Crystal  Symmetry  Case  Functional  Cell volume per atom [Å³ per atom]  observed
ThRu₂Ge₂  I4/mmm, no. 139  -  PET-OMat-S (machine-learned potential)  18  -
Ge₃Si₃N₈  Cc, no. 9  -  DFT-PBEsol  11  -
Sr2Pd2Zn  C2/c  -  DFT-PBEsol  23  -
Co₂PdPtNi₂  P3m1, no. 156  -  EAM (force field)  12  -
B₄NPAs₂  Pmm2, no. 25  -  PBE+D3(BJ)  15  -
WO3  Pm-3m  -1.5% uniaxial strain along [001]  SevenNet-l3i5 (machine-learned potential)  14  unstrained WO3 (P21/c): volume 13.24 Å³/atom (diffraction)
beta-HgS  F4̄3m, no. 216  -  DFT-PBEsol  26  volume 25.05 Å³/atom (diffraction)
LiZr₂S₄  C2/m, no. 12  (100) in-plane biaxial strain of -1.2%  DFT-r2SCAN  20  -
ScAlO3  P63/mmc  -  DFT (LDA)  10  ScAlO3 (Pnma): volume 9.30 Å³/atom (293 K, diffraction)
Mg₂Cd₃Zn₃O₈  P3m1, no. 156  -1.2% axial strain in the [0001] direction  MACE-MPA-0 (machine-learned potential)  14  -
GaAlAsBi  I212121  -  DFT (LDA)  26  -
GeSi₂  Cm, no. 8  -  DFT-PBEsol  21  -
ZrTiN₂I₂  Pmm2, no. 25  -0.8% axial strain in the [100] direction  optB88-vdW  23  -
Sc₃La  Fm3̄m, no. 225  -  PET-MAD-S 1.6 (machine-learned potential)  27  -
MgCoO3  Pm-3m  -  DFT-PBEsol  10  -
Sn₃GeSi₃  Cm, no. 8  -  DFT (LDA)  25  -
Fe₂Co₃Ni  P3m1, no. 156  (112̄0) in-plane biaxial strain of +1.5%  EAM (force field)  11  -
BaSrHfTiO6  F-43m  -  SevenNet-l3i5 (machine-learned potential)  14  -
PtPd₂NiSi₄  Pm, no. 6  (001) in-plane biaxial strain of -1.5%  DFT-PBEsol  14  -
CaZn₂CdO₄  Pm, no. 6  -  SevenNet-0 (machine-learned potential)  14  -
LiTiTe₂  P3̄m1, no. 164  -  DFT (LDA)  22  -
MoSTe  P3̄m1, no. 164  (0001) in-plane biaxial strain of +1.6%  SevenNet-l3i5+D3(BJ) (machine-learned potential)  21  -
GeC  Cm  +2.4% uniaxial strain along [010]  DFT-PBE  13  -
BaSrRuO4  I4mm  -1% biaxial strain in the (001) plane  PET-MAD-S 1.6 (machine-learned potential)  14  -